First-principles data

trigonal MgAgCl3 (P-31m, no. 162), +2.4% biaxial strain in the (11-20) plane, other dimensions held by r2SCAN meta-GGA (remark: without LO-TO splitting) -> ω_max(Γ) 288 cm^-1
EuIrCuZn (R3m) by r2SCAN meta-GGA -> bulk modulus 72 GPa
orthorhombic InAuSb2 (Cmmm, no. 65) by mBEEF (remark: doubtful: it includes the strain energy of another functional's geometry) -> ΔE_f -0.13 eV/atom
NaTl3Br4 (Cmmm) by GGA-PBEsol -> lowest q = 0 optical phonon frequency ν_opt (minus sign if imaginary) 21.81 cm^-1, average ε_∞ 4.786, isotropically averaged refractive index n(λ → ∞) 2.188
monoclinic PbZn3TeSe2S (Pm, no. 6) by r2SCAN meta-GGA -> ΔE_f -0.65 eV/atom
SnS2 (Ibam) by r2SCAN+D3(BJ) -> average volume per atom 29.2 Å^3/atom
rhombohedral BiAlO3, +2.25% shear strain between [1-100] and [11-20] by r2SCAN meta-GGA -> lowest q = 0 optical phonon frequency ν_opt (minus sign if imaginary) 74.29 cm^-1, average ε_∞ 5.430, isotropically averaged refractive index n(λ → ∞) 2.330
tetragonal ordered Cd0.75Mg0.25Te (P-4m2, no. 115) by DFT-LDA -> average volume per atom 32.8 Å^3/atom
trigonal As2Se3 (arsenic triselenide) (P-3m1, no. 164), at 1 GPa by vdW-DF2 -> average volume per atom 26.2 Å^3/atom [lab value: As2Se3 (P21/c) at ambient pressure: volume 25.62 Å³/atom (diffraction)]
tetragonal Co4Al3Si (P4/mmm, no. 123) by HSE06 hybrid DFT (remark: doubtful) -> lowest q = 0 optical phonon frequency ν_opt (minus sign if imaginary) 119.1 cm^-1
tetragonal Al2Se5 (I4/m, no. 87), -0.5% biaxial strain in the (001) plane by r2SCAN meta-GGA -> average volume per atom 25.0 Å^3/atom
SrCuPF (P4/nmm) by HSE06 hybrid DFT -> bulk modulus 70 GPa